Simulation summary

tetragonal SrTiO₃ [I4/mcm, no. 140], under biaxial strain of +1.5% in the (110) plane by DFT-r2SCAN -> calculated band gap 2.24 eV [measured: unstrained SrTiO3 (I4/mcm): band gap 3.2 eV (single crystal, 4.2 K, spectroscopic ellipsometry)]
Mo2N [I41/amd], +1.6% uniaxial strain along [110] by DFT (LDA) -> calculated band gap 0.00 eV [measured: unstrained Mo2N (phase not stated): band gap 0 eV (a metal, no gap)]
orthorhombic K₄Li₂AlGaP₄ [I222, no. 23], P = 6 GPa by PBE0 -> calculated band gap 3.44 eV
triclinic SnGe₂C₃Si₂ [P1, no. 1] by r2SCAN0 -> calculated band gap 1.37 eV
rhombohedral InBiSe₂ [R3m, no. 160], ε_[1-100] = +1.5%, uniaxial by DSH (remark: doubtful: the k-points may have missed a band edge, or a crossing of bands) -> calculated band gap 0.59 eV
orthorhombic BaPbTi₂O₆ [Amm2, no. 38], ε_[010] = +1.6%, uniaxial by HSE03 -> calculated band gap 3.45 eV
FeCoNi2 [I4/mmm], +1.2% biaxial strain in the (001) plane by PBEsol+DMFT -> calculated band gap 0.00 eV
alpha-Cr by DFT-HSE06 -> calculated band gap 0.00 eV [measured: band gap 0 eV (bcc, a metal, no gap)]